Compound; Symmetry; System; Method; Volume [Å³/atom]; experiment
In6NP4As; #146; -; MACE-MPA-0+D3(BJ) (machine-learned potential); 24.0; -
CoPS; P213; -; LDA+U; 12.5; -
ordered CaSe0.75Te0.25; #139; -; GGA-PBEsol; 26.8; -
HgGa4Sb4Te; #160; -2% uniaxial strain along [11-20]; HSE; 29.7; -
ordered In0.5Al0.5N; #122; -; r²SCAN; 12.7; -
GeSbTe3; #148; -; PBEsol+D3(BJ); 29.9; -
SrAl2S4; #97; -; PET-MAD-S 1.6 (machine-learned potential); 23.6; -
InGa5BP7; #160; -; r²SCAN; 19.8; -
Rb2KZrOF5; #107; -; AM05; 19.7; -
BaBiO2I; I4mm; -; GGA-PBEsol; 23.7; BaBiO2I (Cmcm): volume 24.69 Å³/atom (diffraction)
Na4HCl2Br; #10; -; vdW-DF-cx; 22.5; -
GaSiSb; #164; -; r²SCAN+SOC; 25.7; -